{"formula": "Th3P4-type zirconium(IV) nitride", "xc": "HSE06 hybrid DFT", "calculated energy gap [eV]": 1.56, "experiment": "band gap 1.6 eV (cubic (c-Zr3N4))"}
{"formula": "BaMgZnSb2", "sg": "No. 156", "xc": "DD-r2SCANH with spin-orbit coupling", "difference between the lowest direct and fundamental band gaps (E_dir − E_g) in DD-r2SCANH [eV]": 0.00}
{"formula": "Y2InTe4", "sg": "No. 160", "case": "spin polarization neglected", "xc": "vdW-DF3-opt2", "density ρ [g/cm^3]": 5.69, "Fermi-level density of states [per eV per atom]": 0.47}
{"formula": "KInS2", "sg": "No. 166", "xc": "r2SCAN+rVV10", "V/N [Å^3/atom]": 23.6, "experiment": "KInS2 (C2/c): volume 27.91 Å³/atom (diffraction)"}